Simulation summary

With r2SCAN, we obtain for HeTi₂Ni₂Al₁₀ in I4/mmm a volume of 14.5 Å³ per atom. Experimentally, CuInTe2 (I-42d) has a volume of 29.33 Å³/atom (diffraction). Calculations on CuInTe2 in I-42d with HSE06 yield a volume of 30.6 Å³ per atom. Calculations on PbCuLa in P6₃/mmc with r²SCAN+rVV10 yield a volume of 25.4 Å³ per atom. Calculations on Hf₆SiBr₁₂ in R3̄ with r²SCAN+rVV10 yield a volume of 26.4 Å³ per atom. Calculations on LaNaS₂ in R3̄m with PBEsol yield a volume of 24.8 Å³ per atom. With r2SCAN, we obtain for Al₃ThLa in Cmcm a volume of 25.9 Å³ per atom. Calculations on PtO₂ in P6₃mc with r²SCAN+D4 yield a volume of 11.8 Å³ per atom. Calculations on Pt₂Mg in Fd3̄m with LDA yield a volume of 16.7 Å³ per atom. In experiments on TiAl2 (Cmmm), the volume is 16.09 Å³/atom (diffraction). Calculations on TiAl2 in I41/amd with r2SCAN yield a volume of 15.7 Å³ per atom. With r2SCAN, we obtain for Sn₄Cu₄Lu₃ in C2/m a volume of 19.8 Å³ per atom. With r²SCAN+rVV10, we obtain for BiLiO₃ in R3̄ a volume of 12.2 Å³ per atom. With r²SCAN+rVV10, we obtain for Pt₂Pd₂SeS₃ in P4̄m2 a volume of 19.2 Å³ per atom. Calculations on IrCsP in P4/nmm with vdW-DF3-opt2 yield a volume of 30.6 Å³ per atom. Calculations on HgLu₂S₄ in Fd3̄m with r²SCAN+rVV10 yield a volume of 24.0 Å³ per atom. As measured, TlSbO3 (P6322) has a volume of 17.40 Å³/atom (diffraction). With rev-vdW-DF2, we obtain for TlSbO₃ in R3̄ a volume of 18.1 Å³ per atom. Measurements on MgNaF3 (Pnma) find a volume of 11.15 Å³/atom (4 K, diffraction). Calculations on post-perovskite MgNaF₃ with r2SCAN yield a volume of 10.9 Å³ per atom.